Computed values

r2SCAN+rVV10 gives ordered AlSb₀.₅As₀.₅ [Pmn2₁, #31] a crystal density of 4.03 g/cm3, an E_hull (compound itself excluded from the hull) of 38 meV/atom and an E_coh per atom of 3.72 eV atom⁻¹.
DFT-r2SCAN predicts that a H interstitial in Mn₃Al₂Si₄ [C222, #21] has a volume change on inserting one H atom of 5.6 Å3 and a net cell magnetic moment change ΔM for one added H atom of 0.62 μ_B.
DFT-r2SCAN gives the (101) surface of Ba2AlNbO6 [Pmc21] (remark: perhaps lowered by a distortion) a surface energy of 0.76 J m⁻².
DFT-r2SCAN predicts that Fe₂Cu [Fmmm, #69] has an E_form of 0.04 eV atom⁻¹.
DFT-r2SCAN gives a La₂RuAl₃(21-30) slab [P6₃/mmc, #194] a surface energy of 1.25 J m⁻².
DFT-r2SCAN predicts that a tricalcium divanadate(101) slab [I4₁22, #98] (remark: may be polar) has a surface energy of 0.93 J m⁻².
the study of a defect (r2SCAN, against HSE06's band edges) gives a C substitutional on N in HfNH [Pnma, #62] a defect formation enthalpy at mid-gap EF under the growth conditions most favourable to the defect of 1.22 eV.
DFT-r2SCAN gives a Pt₃Ag₂Au₄(001) slab [Cm, #8] a surface energy of 1.05 J m⁻².
DFT-r2SCAN predicts that zinc pyroarsenate [P2₁/c, #14] has a crystal density of 5.14 g/cm3, an E_hull (compound itself excluded from the hull) of 35 meV/atom and an E_coh per atom of 4.04 eV atom⁻¹.
DFT-r2SCAN gives TiNiSi [P-62m, #189] an E_form of -0.82 eV atom⁻¹.
DFT-r2SCAN predicts that AlSi₂C₂N [Pmn2₁, #31] has an E_form of -0.72 eV atom⁻¹.
In experiments on ZnGeP2 (I-42d), the band gap is 2.0 eV (single crystal, absorption edge and electroreflectance). DFT-HSE06 gives chalcopyrite zinc germanium diphosphide a computed bandgap of 1.87 eV.